With DFT (r2SCAN), we obtain for the (111) surface of ziesite (copper(II) pyrovanadate) a γ_surf of 0.62 J/m².
With DFT (PBEsol), we obtain for Pd3Sn4 in C2/m a G-modulus of 37 GPa and an elastic modulus of 101 GPa.
With hybrid DFT (HSE06), we obtain for BaCaTe4 in P4/nbm (remark: without LO-TO splitting) a highest phonon wavenumber at q = 0 (without LO–TO splitting) of 194 cm^-1.
With DFT (r2SCAN), we obtain for the Mg1 Mn1 S4 Ti1(211) surface in Imma a γ_surf of 0.56 J/m².
Calculations on B1 Si2 Ti6 in P6̄2m with DFT (r2SCAN) yield a density of 4.48 g/cm³, a ΔE vs. competing phases of -20 meV per atom, an atomization energy per atom of 5.54 eV per atom and a DOS at the Fermi level of 0.52 per eV per atom.
With DFT (r2SCAN), we obtain for B4 Ta1 V1 in P6/mmm a largest atomic magnetic moment of 0.63 μ_B, a magnetisation μ0M of 0.00 T, a magnitude of the spin polarization at the Fermi level of 0.00 % and a ferromagnetic stabilization energy relative to the lowest competing magnetic order of -8 meV per magnetic atom.
Calculations on high-temperature clinoenstatite (MgSiO3) in C2/c with DFT (r2SCAN) yield a volume of 10.8 Å3/atom. When MgSiO3 (Pbca) is measured, the volume is 10.42 Å³/atom (diffraction).
With Boltzmann equation in the hybrid HSE06, we obtain for Ca3 Mn1 O4 in R3̄m (temperature: 300) (remark: without scattering by spins) a HSE06-BTE ⟨κl⟩ at 300 K of 5.77 W/m·K, a κL along the lowest-κL direction (HSE06, 300 K) of 4.28 W/m·K and a highest-to-lowest directional ratio of lattice thermal conductivity κl at 300 K obtained by solving the BTE with HSE06 of 1.52.
With DFT (r2SCAN), we obtain for the Ba2 Ca1 O6 Te1(100) surface in Fm3̄m a γ_surf of 1.18 J/m².
Calculations on HgGeN2 in Pna21 (temperature: 300) with Boltzmann equation in PET-MAD, on a structure that the potential relaxed and DFT didn't yield a mean phonon thermal conductivity κph at 300 K from the Peierls-Boltzmann equation with a learned interatomic potential of 6.31 W/m·K, a maximum directional lattice thermal conductivity κ_lat at T = 300 K (BTE with MLIP force constants) of 7.08 W/m·K, a smallest principal value of the MLIP-based BTE lattice thermal conductivity tensor at 300 K of 5.33 W/m·K, a κL,max/κL,min at 300 K (MLIP, BTE) of 1.33, a κL,avg (300 K, isotopically pure, BTE, MLIP) of 6.47 W/m·K and a mean ratio of phonon linewidth to phonon frequency at 300 K from the Boltzmann equation with MLIP force constants of 1.10 %.
Calculations on Ca5(BO3)3F in Cm with r2SCAN+rVV10 yield a formation energy per atom of -3.27 eV per atom.
Calculations on the Cl4 Mn1 Zn1(011) surface in P2₁/c with r2SCAN+U+rVV10 yield an E_vac − E_VBM of 7.21 eV.
Calculations on Co8 Fe4 Ga3 Ge1 in Pm3̄m with DFT (r2SCAN) yield a volume of 11.4 Å3/atom.
Calculations on Y5Se7 in C2/m with r2SCAN+rVV10 yield a formation energy per atom of -2.18 eV per atom.
With DFT (r2SCAN), we obtain for the Ir3 Ni2 Tb1(213̄2) surface in P6/mmm (ISPIN = 1) a work function φ of 4.47 eV.
With DFT (r2SCAN), we obtain for In1 Mo4 O6 in P4/mbm a formation energy per atom of -1.74 eV per atom.